monoclinic GeSi$_2$N$_4$ (space group #6), biaxial ε$_∥$ = +1%, (001) plane
functional: GFN1-xTB (tight binding)
remark: doubtful
average electron effective mass: 0.86 mₑ

hexagonal niobium molybdenum sulfide (NbMoS$_4$) (space group #187), -0.75% [11$\bar{2}$0] uniaxial strain
functional: GFN1-xTB (tight binding)
volume: 17 Å^3/atom

trigonal WMo$_3$Se$_2$Te$_6$ (space group #156)
functional: r2SCAN+rVV10
calculated electronic band gap: 0.3 eV

rhombohedral ZrGeSi$_2$O$_8$ (space group #160)
functional: HSE06@PBE
calculated minimum direct band gap: 5.683 eV

rhombohedral scandium lead hafnium oxide (Sc$_2$PbHfO$_6$) (space group #148), at 3 GPa
functional: rSCAN
direction-averaged hole mass m$_h$ (harmonic mean): 2.385 mₑ

hexagonal tungsten molybdenum sulfide (W$_3$MoS$_8$) (space group #187), +2.4% strain along [0001], no Poisson relaxation
functional: PBE+D3(BJ)
lowest ω$_{opt}$(Γ) (< 0 if imaginary): 17.19 1/cm
average ε$_∞$: 11.46

CuCr2O4 (space group Imma)
functional: PET-OMat-S (machine-learned potential)
remark: doubtful
volume: 11 Å^3/atom
measured: CuCr2O4 (I41/amd): volume = 10.10 Å³/atom (293 K, diffraction)

monoclinic silver beryllium nitride (AgBeN) (space group #14)
functional: PET-MAD-S 1.6 (machine-learned potential)
volume: 12 Å^3/atom